{"formula": "HfGa2-type TiAl2", "xc": "r2SCAN meta-GGA", "volume [Å³ per atom]": 16, "experiment": "TiAl2 (Cmmm): volume = 16.09 Å³/atom (diffraction)"}
{"formula": "PbSi4O9", "sg": "C2", "xc": "r²SCAN+rVV10", "remark": "doubtful", "mean electron mass [electron masses]": 1.32}
{"formula": "La2BiTe", "sg": "Pmmm", "xc": "r²SCAN+SOC", "volume [Å³ per atom]": 36}
{"formula": "TaNbCo2Si4", "sg": "P-4m2", "xc": "PET-OMat-S (machine-learned potential)", "energy of formation [eV per atom]": -0.3}
{"formula": "BeZn3TeS3", "sg": "Ima2", "xc": "PET-MAD-S 1.6 (machine-learned potential)", "shear modulus (Hill average) [GPa]": 35.82, "Young's modulus (Hill average) [GPa]": 91.61, "highest zone-centre vibration of the computed cell [cm⁻¹]": 489.9, "energy relative to the R3m order [meV/atom]": 9.116, "Poisson's ratio (Hill average)": 0.279, "longitudinal speed of sound in a polycrystal [km/s]": 5.158}
{"formula": "Ga2AlBN4", "sg": "P-6m2", "xc": "DFT (PBEsol)", "hole mass (harmonic mean over directions) [m_e]": 0.479}
{"formula": "MgIrNiGa", "sg": "F-43m", "xc": "PET-OMat-S (machine-learned potential)", "lowest optical phonon at the zone centre (negative if imaginary) [cm⁻¹]": 144.0}
{"formula": "NaBiSn2O6", "sg": "Cmm2", "xc": "BLYP", "theoretical smallest direct gap [eV]": 1.279}
{"formula": "Ag8Cu", "sg": "C2/m", "case": "+4.5% biaxial strain in the (100) plane", "xc": "r2SCAN meta-GGA", "remark": "doubtful: two programs disagree under PBEsol", "lattice constant a [Å]": 9.531, "shortest distance from Cu to its first shell of neighbours [Å]": 2.661, "longest distance from Cu to its first shell of neighbours [Å]": 3.094}
{"formula": "Ni5CdP", "sg": "P4/mmm", "xc": "DFT-LDA", "energy of formation [eV per atom]": -0.3}
{"formula": "Fe3CoPdMn", "sg": "P3m1", "xc": "r2SCAN meta-GGA", "net moment [μB per atom]": 2.4}
{"formula": "ScAgSe2", "sg": "P-3m1", "xc": "AM05", "mean electron mass [electron masses]": 0.44}
{"formula": "wurtzite MgTe", "sg": "P63mc", "case": "+5.4% shear strain between [1-100] and [11-20]", "xc": "r²SCAN+rVV10", "mean electron mass [electron masses]": 0.19}
{"formula": "ordered ReSe1.5Te0.5", "sg": "P3m1", "xc": "r²SCAN+rVV10", "energy of formation [eV per atom]": 0.0}
{"formula": "TiGa7", "sg": "Fm-3m", "xc": "SevenNet-l3i5 (machine-learned potential)", "volume [Å³ per atom]": 17}
{"formula": "Hf2TiPd2Ni2Sb4", "sg": "Pm", "case": "at a pressure of 4 GPa", "xc": "HSE06 hybrid DFT", "theoretical band gap [eV]": 0.0}